A (101) thin film of ZrRh₅Al₄ (thickness ≈ 9 Å, indices referred to the ordered cell) was studied in DFT-PBEsol, where its unit-cell edge length a equals 2.955 Å, its b-axis length equals 16.21 Å, its ⟨dNN⟩ equals 2.506 Å and its thickness between the outermost atoms equals 8.050 Å.
Within DFT-r2SCAN, a Ca dopant on a Mg site in MgCd₃Zn₂O₆ (R3) (sublattice concentration 1/4) is found to have a unit-cell edge length a of 5.904 Å, a c lattice constant of 16.88 Å, an avg. dopant–NN distance (4 neighbors) of 2.250 Å and a per-atom volume change ΔV/V0 of 1.540 %.
Within DFT-r2SCAN, a N dopant on an O site (next to 3 Hf) in PbHfO₃ (P1̄) (sublattice concentration 1/18) is found to have a unit-cell edge length a of 4.018 Å, a b-axis length of 5.850 Å, a c lattice constant of 6.869 Å, an avg. dopant–NN distance (3 neighbors) of 2.117 Å and a per-atom volume change ΔV/V0 of -0.787 %.
La₄Y₄Sc (I4/mmm) was studied in DFT-PBEsol, where its unit-cell edge length a equals 10.63 Å, its c lattice constant equals 5.069 Å, its density equals 5.546 g/cm^3, its ⟨dNN⟩ equals 3.498 Å and its minimum interatomic distance equals 3.450 Å.
Within DFT-r2SCAN, Ga substituting for Cd (site 1 of 5) in Cd5HgS3Se3 (Cm) (1 in 15) is found to have a unit-cell edge length a of 15.73 Å, a b-axis length of 4.252 Å, a c lattice constant of 10.12 Å, an avg. dopant–NN distance (4 neighbors) of 2.417 Å and a per-atom volume change ΔV/V0 of -0.173 %.
Within DFT-r2SCAN, Ta2Mn3Au (P63/mmc) is found to have a unit-cell edge length a of 4.816 Å, a c lattice constant of 8.313 Å, a density of 14.39 g/cm^3, a ⟨dNN⟩ of 2.472 Å and a mean separation ⟨d⟩ between gold and its 12 closest neighbors of 2.707 Å.
A Br dopant on a S site in Ga₂S₂Te (I4₁md) (sublattice concentration 1/12) was studied in DFT-r2SCAN, where its unit-cell edge length a equals 7.227 Å, its c lattice constant equals 10.24 Å, its avg. dopant–NN distance (3 neighbors) equals 2.660 Å and its per-atom volume change ΔV/V0 equals 2.581 %.
Within DFT-HSE06, a S dopant on an O site (site 3 of 3) in BaI₂O₆ (C2/c) (sublattice concentration 1/24) is found to have a unit-cell edge length a of 12.71 Å, a b-axis length of 8.450 Å, a c lattice constant of 8.658 Å, a mean nearest-neighbor distance dNN of the dopant site of 2.270 Å and a per-atom volume change ΔV/V0 of 5.248 %.
Within DFT-r2SCAN, CaIrIn4 (Pmma) is found to have a unit-cell edge length a of 8.709 Å, a b-axis length of 4.267 Å, a c lattice constant of 7.482 Å, a density of 8.260 g/cm^3, a ⟨dNN⟩ of 2.799 Å and a minimum interatomic distance of 2.616 Å.
Within DFT-r2SCAN, Sb substituting for P in Zn2PBr (I-42d) (1 in 10) is found to have a unit-cell edge length a of 5.739 Å, a c lattice constant of 11.62 Å, an avg. dopant–NN distance (4 neighbors) of 2.516 Å and a per-atom volume change ΔV/V0 of 2.099 %.
MgLa₂Al (Fm3̄m) was studied in DFT-r2SCAN, where its unit-cell edge length a equals 7.764 Å, its density equals 4.670 g/cm^3, its ⟨dNN⟩ equals 3.362 Å and its minimum interatomic distance equals 3.362 Å.
AgCu6Ga (Amm2) was studied in DFT-PBEsol, where its unit-cell edge length a equals 4.235 Å, its b-axis length equals 5.209 Å, its c lattice constant equals 8.997 Å, its density equals 9.352 g/cm^3, its ⟨dNN⟩ equals 2.557 Å and its mean separation ⟨d⟩ between silver and its 12 closest neighbors equals 2.613 Å.
Within DFT-r2SCAN, Y₃NiAl₃Ge₂ (P31m) is found to have a unit-cell edge length a of 6.935 Å and a c lattice constant of 4.163 Å.
CuHgF5 (P-1) was studied in DFT-PBEsol, where its unit-cell edge length a equals 3.792 Å, its b-axis length equals 5.340 Å and its c lattice constant equals 5.476 Å.
A Ga dopant on a B site in ThRh₂B₂C (I4/mmm) (sublattice concentration 1/10) was studied in DFT-r2SCAN, where its unit-cell edge length a equals 3.898 Å, its c lattice constant equals 10.39 Å, its mean nearest-neighbor distance dNN of the dopant site equals 1.866 Å and its per-atom volume change ΔV/V0 equals 3.350 %.
N substituting for O (5-fold site) in Rb2Sb2Al2O7 (P-3m1) (1 in 14) was studied in DFT-HSE06, where its unit-cell edge length a equals 5.712 Å, its c lattice constant equals 8.542 Å, its avg. dopant–NN distance (2 neighbors) equals 1.958 Å and its per-atom volume change ΔV/V0 equals 1.074 %.
Within DFT-r2SCAN, HfWMo₂Si₈ (Cmmm) is found to have a unit-cell edge length a of 6.494 Å, a b-axis length of 16.02 Å and a c lattice constant of 3.227 Å.
Ge substituting for Bi in Ca5Bi3 (P63/mcm) (1 in 12) was studied in DFT-r2SCAN, where its unit-cell edge length a equals 9.194 Å, its c lattice constant equals 7.063 Å, its avg. dopant–NN distance (11 neighbors) equals 3.425 Å and its per-atom volume change ΔV/V0 equals -1.062 %.
AgInSe2 (Pna21) was studied in DFT-HSE06, where its unit-cell edge length a equals 7.392 Å, its b-axis length equals 8.688 Å, its c lattice constant equals 7.057 Å, its density equals 5.578 g/cm^3, its ⟨dNN⟩ equals 2.614 Å and its minimum interatomic distance equals 2.593 Å. Measurements on AgInSe2 (chalcopyrite, I-42d) find a density of 5.81 g/cm³ (X-ray).
Within DFT-r2SCAN, V₃Ir₂ (Fmmm) is found to have a unit-cell edge length a of 4.140 Å, a b-axis length of 4.146 Å, a c lattice constant of 15.93 Å, a density of 13.05 g/cm^3, a ⟨dNN⟩ of 2.536 Å and a mean separation ⟨d⟩ between iridium and its 4 closest neighbors of 2.533 Å.
Within DFT-r2SCAN, Ag₂RhAu (Cmmm) is found to have a unit-cell edge length a of 3.939 Å, a b-axis length of 3.941 Å, a c lattice constant of 8.482 Å, a density of 13.01 g/cm^3, a ⟨dNN⟩ of 2.786 Å and a mean separation ⟨d⟩ between rhodium and its 12 closest neighbors of 2.824 Å.
As substituting for Te (next to 4 Pb and 2 Sn) in Pb3SnTe4 (Cmmm) (1 in 16) was studied in DFT-r2SCAN, where its unit-cell edge length a equals 9.080 Å, its b-axis length equals 12.93 Å, its c lattice constant equals 4.588 Å, its avg. dopant–NN distance (6 neighbors) equals 3.025 Å and its per-atom volume change ΔV/V0 equals -1.688 %.
TiCu₂Al₄ (R3m) was studied in DFT-r2SCAN, where its unit-cell edge length a equals 2.815 Å and its c lattice constant equals 45.23 Å.
Within DFT-PBEsol, a (0001) film of Mn3Co (about 8 Å thick) is found to have a unit-cell edge length a of 4.906 Å, a ⟨dNN⟩ of 2.300 Å and a thickness between the outermost atoms of 5.819 Å.
Within DFT-r2SCAN, a Sb dopant on a B site in chalcopyrite CuBS₂ (sublattice concentration 1/8) is found to have a unit-cell edge length a of 5.043 Å, a c lattice constant of 9.503 Å, an avg. dopant–NN distance (4 neighbors) of 2.541 Å and a per-atom volume change ΔV/V0 of 7.421 %.
Within DFT-PBEsol, a Pb dopant on a Ga site (next to 6 Ga and 6 V) in V₃MnGa₂C₂ (P3m1) (Pb doping level: 12.5%) is found to have a unit-cell edge length a of 2.921 Å, a c lattice constant of 12.61 Å, an avg. dopant–NN distance (12 neighbors) of 2.839 Å and a per-atom volume change ΔV/V0 of 2.230 %.
Within DFT-r2SCAN, Zr₅Al₄ (P6₃/mcm) is found to have a unit-cell edge length a of 8.436 Å and a c lattice constant of 5.793 Å. In the lab, it shows a = 8.431, c = 5.775 Å (hexagonal Ti5Ga4-type, 300 K, powder XRD).
Within DFT-r2SCAN, a Li dopant on a Bi site in R-phase BiFeO₃ (sublattice concentration 1/8) is found to have a unit-cell edge length a of 5.521 Å, a c lattice constant of 13.82 Å, an avg. dopant–NN distance (6 neighbors) of 2.345 Å and a per-atom volume change ΔV/V0 of -2.367 %.
A Ti dopant on a Hf site in Hf₂Ge (I4/mcm) (sublattice concentration 1/16) was studied in DFT-r2SCAN, where its unit-cell edge length a equals 6.572 Å, its c lattice constant equals 5.258 Å, its avg. dopant–NN distance (15 neighbors) equals 3.175 Å and its per-atom volume change ΔV/V0 equals -0.861 %.
Within DFT-r2SCAN, CoNi₃Si₈ (Fmmm) is found to have a unit-cell edge length a of 7.554 Å, a b-axis length of 7.561 Å and a c lattice constant of 10.70 Å.
CaB₂F₈ (C2/m) was studied in r2SCAN+rVV10, where its unit-cell edge length a equals 9.717 Å, its b-axis length equals 5.611 Å, its c lattice constant equals 4.660 Å, its density equals 2.793 g/cm^3, its ⟨dNN⟩ equals 1.477 Å and its mean separation ⟨d⟩ between calcium and its 6 closest neighbors equals 2.257 Å.
Within DFT-HSE06, RbBrF2 (R-3m) is found to have a unit-cell edge length a of 4.597 Å, a c lattice constant of 18.34 Å, a density of 3.019 g/cm^3, a ⟨dNN⟩ of 2.188 Å and a minimum interatomic distance of 1.960 Å.